compound, symmetry, system, lab value, theory, remark, result
MgHg6Te7, #160, +0.8% [0001] uniaxial strain, -, PBEsol+D3(BJ), -, calculated electronic band gap 0.00 eV
α-Sr2VO4, #139, ε_biax = +0.8% in the (100) plane, -, MACE-MPA-0 (machine-learned potential), -, strain energy per atom 0.973 meV per atom; average in-plane stress (tensile positive) 1.401 GPa
CrRh2, #194, ε_biax = -1% in the (11-20) plane, -, HSE, -, calculated electronic band gap 0.00 eV
CdCN2, C2/m, -, CdCN2 (R-3m): volume 13.10 Å³/atom (diffraction), r²SCAN, -, average volume per atom 13.3 Å^3/atom
GaBAs2, #115, 9 GPa, -, r²SCAN, -, average volume per atom 16.6 Å^3/atom
Tl2At3, #141, -, -, HSE, -, average volume per atom 42.8 Å^3/atom
V2MoFe, #225, -, -, r²SCAN, -, average DOS within approximately ±0.2 eV of the Fermi level 0.391 states/eV per atom
TaAl, P21/m, -, -, GGA-PBEsol, -, average DOS within approximately ±0.2 eV of the Fermi level 0.497 states/eV per atom; Fermi velocity averaged over the Fermi surface 4.231 10⁵ m/s; orientationally averaged unscreened plasma frequency 4.267 eV; direction-averaged ρλ 14.05 10⁻¹⁶ Ω m²
Hf4PdPt3Ge4, P-43m, -, -, r²SCAN, -, calculated electronic band gap 1.01 eV
Mg2SeTe, #122, "(100)-plane biaxial strain: +1.5%, cell clamped out of plane", -, HSE, -, calculated electronic band gap 3.09 eV
TaSe2H, #160, -, -, rev-vdW-DF2, -, calculated electronic band gap 1.58 eV
CoNi2Ga3, P4/mmm, -, -, GGA-PBEsol, -, stiffness matrix element C33 196.3 GPa; stiffness matrix element C44 101.6 GPa; ν_H 0.372; longitudinal wave velocity of the polycrystalline aggregate 5.274 km s⁻¹; aggregate shear-wave velocity V_S 2.384 km s⁻¹; Debye temperature Θ_D from the average sound velocity 352.3 K
W4Se3S3Te2, #1, -, -, rVV10, doubtful: it relaxed to a cell whose proportions differ from the given one's by over 8%, bulk modulus 51 GPa
Ca3Hf2PbO9, #164, -, -, r²SCAN, without LO-TO splitting, highest-frequency Γ mode without LO–TO splitting 851 cm^-1
InGa3P2As2, #156, 1 GPa, -, GFN1-xTB (tight binding), -, lowest zone-center optical phonon frequency (negative if imaginary) 32.96 cm^-1
Ti2CuIn, #123, -, -, r²SCAN, -, average DOS within approximately ±0.2 eV of the Fermi level 0.570 states/eV per atom; Fermi velocity averaged over the Fermi surface 4.249 10⁵ m/s; spin polarisation in the vicinity of the Fermi level 22.81 %
GeSn, #51, -, -, PET-OMAD-S (machine-learned potential), without LO-TO splitting, highest-frequency Γ mode without LO–TO splitting 233 cm^-1
WMoIrCo, #47, ε_biax = -1.2% in the (001) plane, -, HISS, -, lowest zone-center optical phonon frequency (negative if imaginary) 135.6 cm^-1
wurtzite BeO, P63mc, -2.25% uniaxial strain along [0001], unstrained BeO (P63mc): band gap 10.6 eV, DFT-LDA, -, calculated electronic band gap 7.62 eV
Cu2In, #160, constrained to the Ag2In lattice, -, BEEF-vdW, -, calculated electronic band gap 0.00 eV
CsAgCl2, P4/nmm, -, -, WC, doubtful: it includes the strain energy of another functional's geometry, heat of formation -1.24 eV/atom
BiO2, C2/c, -2.4% uniaxial strain along [100], unstrained BiO2 (C2/c): volume 13.98 Å³/atom (diffraction), DFT-LDA, -, average volume per atom 13.8 Å^3/atom
LiCaCO3F, #187, -, -, HSE, -, heat of formation -2.40 eV/atom
Ba2HgO2Br2, #12, -, -, SevenNet-l3i5+D3(BJ) (machine-learned potential), -, average volume per atom 26.8 Å^3/atom
zinc blende SiGe, -, ε_biax = +1.5% in the (111) plane, -, WC, -, average volume per atom 22.0 Å^3/atom
HfTaNbC3, #44, -1.5% [100] uniaxial strain, -, GGA-PBEsol, -, lowest zone-center optical phonon frequency (negative if imaginary) 142.9 cm^-1
TaW2Nb, #71, -, -, WC, -, calculated electronic band gap 0.00 eV
ScAg2Si2, I4/mmm, -, -, HSE, -, lowest zone-center optical phonon frequency (negative if imaginary) 79.57 cm^-1
gamma-gallium monoselenide, #160, -, -, SevenNet-l3i5+D3(BJ) (machine-learned potential), -, lowest zone-center optical phonon frequency (negative if imaginary) 46.36 cm^-1
Ir4Ga3Al, #123, -, -, GGA-PBEsol, -, lattice parameter a 2.977 Å; unit cell dimension c 12.34 Å; density ρ 15.26 g/cm³; mean NN distance 2.601 Å
BaCu3O4, #65, +3% [001] uniaxial strain, -, GGA-PBEsol, -, lowest zone-center optical phonon frequency (negative if imaginary) 97.19 cm^-1
CdTlF6, #148, -, -, GGA-PBEsol, -, average volume per atom 16.9 Å^3/atom